[HSE06 with spin-orbit coupling] orthorhombic copper cadmium germanium sulfide: difference between the direct and fundamental band gaps (HSE06+SOC) = 0.00 eV, HSE06 band gap reduction due to spin-orbit coupling = 0.01 eV
[the study of adsorption in HSE06+D4 (starting from r2SCAN's structures)] thallium(I) orthovanadate (space group Imm2, No. 44), (110) face, slab: large: HSE06-D4 adsorption energy of OH = 1.70 eV
[r²SCAN] In2HgLi2S5 (space group Cm, No. 8), (71-2) face: surface energy σ = 0.5 J m⁻²
[GGA-PBEsol] La32RuSb23 (space group I-4): cell volume per atom = 31 Å³/atom
[HSE] ZnBa3O4 (space group I-43d, No. 220): theoretical minimum vertical gap between the valence and conduction bands = 4.43 eV
[r²SCAN] delafossite copper gallium oxide: cell volume per atom = 11 Å³/atom; vs measured: volume 11.32 Å³/atom (diffraction)
[r²SCAN] L12 PtCo3: shear modulus μ = 100 GPa, Young's modulus E = 259 GPa
[r2SCAN+rVV10] cubic perovskite barium germanate: theoretical density = 7.20 g/cc, cohesive energy = 5.37 eV/atom, total DOS at the Fermi energy = 0.004 per eV per atom; vs measured: BaGeO3 (hexagonal): density 4.73 g/cm³
[r²SCAN] YGe3 (space group Cmcm, No. 63), (101) face (remark: perhaps lowered by a distortion): surface energy σ = 1.0 J m⁻²
[r2SCAN+rVV10] MgRb2SiTe2Se2 (space group Fmm2, No. 42): formation energy per atom = -1.0 eV/atom
[HSEsol] RhIn8Ag7Cs16Cl48 (space group Fm-3m, No. 225): theoretical SOC-corrected band gap = 1.27 eV, theoretical density = 4.14 g/cc, decomposition energy ΔEd (compound minus competing phases) = 17 meV per atom
[r2SCAN+rVV10] LiCr4Mo(CO)20(C2HNF2)3(CN)F2 (space group P1, No. 1): theoretical E_gap = 1.5 eV
[the study of doping limits (r2SCAN+rVV10, against HSE06's band edges)] Ca3Sb2Br6 (space group R-3m, No. 166): p-type pinning level E_pin − E_VBM = -0.76 eV, n-type Fermi-level pinning position below the conduction band edge = 0.19 eV
[HSEsol] ZnCa2H6 (space group P42/mnm, No. 136): theoretical minimum vertical gap between the valence and conduction bands = 3.23 eV, theoretical density = 2.23 g/cc, decomposition energy ΔEd (compound minus competing phases) = 192 meV per atom
[r²SCAN] GaAuZr2 (space group Amm2, No. 38): cell volume per atom = 20 Å³/atom
[r²SCAN] Hf2CdCaO6 (space group R-3, No. 148), (0001) face: E_vac − E_VBM = 6.1 eV
[HSE] GaZnCuSe3 (space group Cm, No. 8): theoretical E_gap = 1.2 eV
[r²SCAN] Mg2GeO4 (space group P4122): magnetization M = 0.0 μ_B/atom
[r²SCAN] AlMgYGeO6 (space group P21/c, No. 14): shear modulus μ = 68 GPa, Young's modulus E = 172 GPa
[r²SCAN] EuPt2Si2 (space group I4/mmm): cell volume per atom = 18 Å³/atom
[r²SCAN] InCdNaI3Br (space group Pnma, No. 62): cell volume per atom = 35 Å³/atom
[r2SCAN+U] Ga2Mo3O12 (space group P21/c): magnetization M = 0.0 μ_B/atom
[r2SCANh] Al3Mg8Cu4SiSe16 (space group P-42m, No. 111): theoretical SOC-corrected band gap = 1.21 eV, theoretical density = 3.94 g/cc, decomposition energy ΔEd (compound minus competing phases) = 63 meV per atom
[r²SCAN] Cr4ZrN5 (space group P63/mmc), interstitial H: binding energy of a single interstitial H atom = -0.49 eV, effective volume of one added hydrogen atom = 2.9 Å³, change in total magnetic moment of the cell on adding one H atom = 0.99 Bohr magnetons